formula & space group & system & theory & remark & result & experimental value \\
\hline
ScTa₅ & P-62m, #189 & - & TM & - & volume 18.9 Å³/atom & - \\
tetragonal SiS2 & I-42d & +3.38% shear strain between [110] and [001] & optB86b-vdW & - & energy relative to the unstrained cell 3.033 meV/atom; shear stress 1.329 GPa & - \\
SnPtS3Se & C2/m & - & r²SCAN & - & hole mass (harmonic mean over directions) 0.780 m_e & - \\
γ-Si₃N₄ & Fd-3m, #227 & applied [001]–[110] shear of +3.6% & r²SCAN & - & lowest optical phonon at the zone centre (negative if imaginary) 313.7 cm⁻¹; mean electronic relative permittivity 4.914; long-wavelength refractive index (mean over directions) 2.217 & unstrained Si3N4 (amorphous): electronic permittivity 4.2; unstrained Si3N4 (amorphous, noncrystalline): refractive index 2.022 (at 619.9 nm) \\
NbMoN & P4/nmm, #129 & biaxially strained by +2% in the (001) plane & GGA-PBEsol & - & calculated band gap 0.00 eV & - \\
Au₂SiSe₃ & Cmc2₁, #36 & - & GGA-PBEsol & - & hole mass (harmonic mean over directions) 0.742 m_e & - \\
CaZnAl & C2/m, #12 & - & GAM & - & density of states within about 0.2 eV of the Fermi level 0.474 states/eV per atom & - \\
Ni₂Sn & Pmmn, #59 & - & DFT-LDA & doubtful: it includes the strain energy of another functional's geometry & formation energy 0.02 eV/atom & - \\
Sr5Ga & P4/mmm & - & r²SCAN & - & density 3.029 g/cm³; mean distance to the nearest neighbour 3.738 Å; lattice constant a 4.078 Å; lattice constant c 16.74 Å; mean distance from the Sr site to its first shell of neighbours 4.126 Å & - \\
Si₂CGe & Fmm2, #42 & -2.4% uniaxial strain parallel to [001] & GFN1-xTB (tight binding) & without LO-TO splitting & highest zone-center phonon 612 cm-1 & - \\
ordered Sr₀.₅Ca₀.₅O & P-4m2, #115 & - & r²SCAN & - & density 3.376 g/cm³; mean distance to the nearest neighbour 2.308 Å; mean distance from Ca to its 4 nearest neighbours 2.278 Å; mean distance from Sr to its 4 nearest neighbours 2.398 Å & - \\
Ba3Y & Cmmm & - & MS1 & - & formation energy 0.19 eV/atom & - \\
Ti₂AuH₂ & I4/mmm, #139 & - & OFR2 & - & volume 10.8 Å³/atom & - \\
InSbO₃ & R3m, #160 & - & LMBJ & - & calculated smallest direct gap 4.801 eV & - \\
VTe₂ & P-3m1, #164 & applied [1-100]–[0001] shear of +2.4% & rVV10 & without LO-TO splitting & highest zone-center phonon 248 cm-1 & - \\
In₅PAs₂Sb₂ & Imm2, #44 & - & GGA-PBEsol & - & volume 30.0 Å³/atom & - \\
ordered Mg₀.₂₅Zn₀.₇₅Te & P-4m2, #115 & - & PBEsol0 & - & calculated band gap 2.91 eV & Mg0.25Zn0.75Te (alloy, F-43m): band gap 2.4 eV (UV-vis-NIR transmittance) \\
cubic antiperovskite Sr₃GeO & Pm-3m, #221 & - & SevenNet-l3i5 (machine-learned potential) & - & formation energy -1.41 eV/atom & - \\
CaSeS & Cmcm, #63 & - & HSE06+D3 & - & calculated band gap 1.22 eV & - \\
ordered BaSe₀.₅Te₀.₅ & R3m, #160 & - & DFT-LDA & - & volume 37.4 Å³/atom & - \\
SrRh₂Sn₂ & I4/mmm, #139 & - & GGA-PBEsol & - & formation energy -0.62 eV/atom & - \\
SrIr3Ga2 & P6/mmm & - & SCAN+rVV10 & - & volume 17.0 Å³/atom & - \\
NaGeSb & P63mc & - & HSE & - & formation energy -0.22 eV/atom & - \\
ordered Mg₀.₈Zn₀.₂O & Immm, #71 & biaxially strained by -3% in the (010) plane & DFT-LDA & - & energy relative to the unstrained cell 20.09 meV/atom; mean in-plane stress, positive in tension -12.57 GPa & - \\
InAl₂SbAs₂ & P3m1, #156 & - & GGA-PBEsol & - & elastic constant C33 114.0 GPa; elastic constant C44 27.11 GPa; Poisson's ratio (Hill average) 0.279; Vickers hardness (empirical estimate) 4.628 GPa; longitudinal speed of sound in a polycrystal 4.684 km/s; transverse speed of sound in a polycrystal 2.594 km/s & - \\
Hf₂ZrPbO₈ & I-4, #82 & - & r²SCAN & - & highest zone-centre vibration of the computed cell 693.4 cm⁻¹ & - \\
W₄NiGaC₂ & P-6m2, #187 & using the V₄NiGaC₂ cell parameters & r²SCAN & - & calculated band gap 0.00 eV & - \\
Ir₃Ge & I4/mcm, #140 & - & PET-OMAD-S (machine-learned potential) & - & formation energy -0.11 eV/atom & - \\
RhCo₅ & P4/mmm, #123 & using the RhCu₅ cell parameters & TM & - & magnetic moment 1.62 μB/atom & - \\
ScZn3GaO6 & R3m & - & DFT-LDA & doubtful: it includes the strain energy of another functional's geometry & formation energy -2.34 eV/atom & - \\
VGe₂I₆ & C2/m, #12 & - & N12 & doubtful & electron effective mass 0.43 m_e & - \\
Mg6SiO8 & Fm-3m & - & PET-OMat-S (machine-learned potential) & - & shear modulus (Hill average) 106.0 GPa; Young's modulus (Hill average) 254.9 GPa; elastic constant C11 256.2 GPa; elastic constant C12 86.20 GPa; elastic constant C44 122.8 GPa; Poisson's ratio (Hill average) 0.203 & - \\